r2SCAN+rVV10 gives tetragonal Sc2Mg2Co [I4/mmm] a volume per atom of 20.0 Å³/atom. Boltzmann equation in r2SCAN gives tetragonal LiBeAs [P4/nmm] a relative coherence contribution to the lattice thermal conductivity at 300 K (BTE, r2SCAN) of 2.12 %, a r2SCAN+rVV10 anisotropy ratio (max/min) of the lattice thermal conductivity at 300 K of 2.17, a κ_lat along the lowest-conductivity axis (T = 300 K, r2SCAN+rVV10) of 4.60 W m-1 K-1, a mean relative phonon linewidth at 300 K (dispersion-corrected r2SCAN) of 2.87 % and a r2SCAN orientation-averaged lattice thermal conductivity κ_lat at T = 300 K (dispersion included for layered and chain crystals) of 8.18 W m-1 K-1. r²SCAN gives monoclinic Ni2InGe [P21/m] a λep⟨(ħω)²⟩ of 98.3 meV² and a r2SCAN logarithmically averaged phonon energy ħω_log, with the spin-orbit coupling correction if any of 13.9 meV. Slack's formula on r2SCAN+U's elastic constants predicts that monoclinic AgMnO2 [C2/m] has a Slack-model lattice thermal conductivity κL at 300 K of 2.62 W m-1 K-1. r²SCAN gives cubic rubidium aluminate (RbAlO2) [Fd-3m] a shear modulus G of 47 GPa and a Young's modulus (Y) of 122 GPa. HSEsol predicts that MgP2 [Pna21] has a volume per atom of 22.7 Å³/atom. r²SCAN predicts that Sc5Co4Ag [P4/mmm] (no spin) has an E_f of -0.24 eV/atom. r2SCAN+rVV10 gives triclinic In5SnSb3Te [P1] (remark: without scattering by electrons) an a-axis lattice thermal conductivity at 300 K (r2SCAN, phonon BTE) of 5.63 W m-1 K-1, a r2SCAN lattice thermal conductivity κL in the b direction at 300 K from the phonon Boltzmann equation of 5.71 W m-1 K-1, a κph ∥ c (300 K, BTE, r2SCAN) of 5.64 W m-1 K-1, a direction-averaged phonon thermal conductivity of the isotopically pure crystal at 300 K from the Boltzmann transport equation with r2SCAN of 5.72 W m-1 K-1 and a highest principal lattice thermal conductivity (LTC) at 300 K from an r2SCAN phonon BTE calculation of 5.79 W m-1 K-1. r²SCAN gives the (100) surface of ScNb4C4 [I4/m] a γ_surf of 2.40 J/m2. r²SCAN predicts that defect chalcopyrite HgIn2Te4 has an a-axis lattice thermal conductivity at 300 K (r2SCAN, phonon BTE) of 1.55 W m-1 K-1, a r2SCAN lattice thermal conductivity κL in the b direction at 300 K from the phonon Boltzmann equation of 1.55 W m-1 K-1, a κph ∥ c (300 K, BTE, r2SCAN) of 1.54 W m-1 K-1, a phonon mean-free-path at a normalised accumulated thermal conductivity of 0.5 at 300 K (Peierls–Boltzmann equation, r²SCAN) of 62.5 nm, a direction-averaged phonon thermal conductivity of the isotopically pure crystal at 300 K from the Boltzmann transport equation with r2SCAN of 1.56 W m-1 K-1 and a four-phonon contribution to the total scattering rate of heat-carrying phonons at 300 K (BTE, r2SCAN) of 16.7 %. As measured, TaN (P-62m) has a bulk modulus of 288 GPa (powder, synchrotron X-ray diffraction in a diamond anvil cell). r2SCAN, Reuss's bound at 300 K predicts that ε-tantalum nitride [P-62m] has a Reuss bulk modulus KR at 300 K (r2SCAN) of 317.4 GPa. HSE gives zircon-type ScPO4 [I41/amd] a magnetization M of 0.00 μB per atom. r²SCAN gives cubic Sc2CoIn [Fm-3m] a bulk elastic modulus of 85 GPa. r2SCAN+rVV10 gives orthorhombic Ge2S3 [Pnma] a computed band gap Eg of 0.53 eV. r²SCAN predicts that the (312) facet of tetragonal Ti2GeH [I4/mcm] has a vacuum work function of 3.86 eV. r²SCAN gives the (411) facet of tetragonal Rh4Pd5 [I4/mmm] a vacuum work function of 4.97 eV.